First-principles data

At the DFT (PBEsol) level, Zr2N (space group P-3m1) (remark: without LO-TO splitting) shows a highest Γ-point phonon frequency of 509 cm⁻¹.

At the rMS-RPBEl level, MoBaPO6 (space group P312, trigonal) (remark: not the ground state; doubtful) shows a m_h* (harmonic average over directions) of 2.608 m₀.

According to DFT (PBEsol), NaMoAl2F6 (space group Fm-3m) has a largest local magnetic moment (spin contribution) of 1.856 Bohr magnetons.

At the DFT (r2SCAN) level, GaBAs2 (space group R3m, rhombohedral) (remark: without LO-TO splitting) shows a highest Γ-point phonon frequency of 646 cm⁻¹.

At the DFT (PBEsol) level, Zn4S3Te (space group P-4m2, tetragonal) shows a formation energy of -0.68 eV per atom.

At the DFT (r2SCAN) level, Ti2SnBa3O9 (space group P-3m1, trigonal) (remark: doubtful) shows a conduction-band effective mass of 1.43 m₀.

According to PBEsol+DMFT, CuVNb2 (space group Ama2, orthorhombic) has a largest local d moment surviving at long times in the paramagnet of 0.729 Bohr magnetons, a highest instantaneous on-site magnetic moment of the d electrons of 2.022 Bohr magnetons and a quasiparticle mass enhancement of 1.441.

According to DFT (PBEsol), Au4Pd3 (space group I4/mmm) has a formation energy of -0.06 eV per atom.

According to HSE06+D3(BJ), Ge2STeSe2 (space group Cm) has a calculated bandgap energy of 1.33 eV.

According to revTPSS, Nb2Ru (space group I4/mmm) has a mean density of states in a window of roughly ±0.2 eV centred on E_F of 0.889 states/eV per atom and a Fermi-surface average of v_F of 4.043 10⁵ m/s.

According to DFT (PBEsol), AlLiSe2 (space group P-3m1, trigonal) (lattice parameters set to LiAlS2 values) has a calculated direct band gap of 2.742 eV. Measurements on unstrained AlLiSe2 (Pna21) find a band gap of 3.6 eV (powder, optical band gap).

According to PET-OMat-S (machine-learned potential), GaSc2Si2 (space group P4/mbm, tetragonal) has a C44 of 69.98 GPa, a Poisson's ratio (Voigt–Reuss–Hill average) of 0.342, a longitudinal wave velocity of the polycrystalline aggregate of 5.682 km/s, a transverse acoustic velocity v_T in polycrystalline form of 2.788 km/s and an elastic Debye temperature θ_D of 358.3 K.

At the r2SCAN+D3(BJ) level, TlK4CuO2S (space group P4/mmm) (remark: doubtful: it includes the strain energy of another functional's geometry) shows a formation energy of -1.06 eV per atom.

According to DFT (PBEsol), CuRh3 (space group P4/mmm, tetragonal) has an elastic Debye temperature θ_D of 465.0 K.

According to DFT (r2SCAN), WRb2O2F4 (space group C2/m, monoclinic) (lattice parameters set to K2WO2F4 values) has a total (electronic + ionic) dielectric constant of 7.7.

At the DFT (PBEsol) level, PdZr (space group P4/nmm, tetragonal) shows a bulk modulus K of 138 GPa.

According to hybrid DFT (HSE06), Ga2Pd2ScLa (space group P-3m1, trigonal) has a mean density of states in a window of roughly ±0.2 eV centred on E_F of 0.534 states/eV per atom.

According to DFT (r2SCAN), CaF2 (space group Fm-3m) (+1.12% shear strain between [110] and [001]) has a ⟨d_NN⟩ of 2.346 Å, a shortest bond length from F to its first coordination sphere of 2.346 Å and a maximum distance from F to its first-shell neighbors of 2.364 Å.

At the DFT (PBEsol) level, RbSe (space group Immm, orthorhombic) shows a mean atomic volume of 40.9 Å³/atom.

At the DFT (r2SCAN) level, AlNi7 (space group I4/mmm, tetragonal) shows a mean atomic volume of 10.8 Å³/atom.

According to hybrid DFT (HSE06), CuAuBa (space group P-6m2, hexagonal) has a calculated bandgap energy of 0.00 eV.

At the MACE-MPA-0 (machine-learned potential) level, Zn2OSe (space group P3m1, trigonal) (external pressure of 1 GPa) shows a mean atomic volume of 17.1 Å³/atom.

According to DFT (PBEsol), InPdTi6 (space group Pm-3, cubic) (remark: without LO-TO splitting) has a highest Γ-point phonon frequency of 306 cm⁻¹.

According to DFT (r2SCAN), SiSe2 (space group I-42d, tetragonal) has a mean atomic volume of 26.4 Å³/atom. In the lab, SiSe2 (Ibam) shows a volume of 28.25 Å³/atom (diffraction).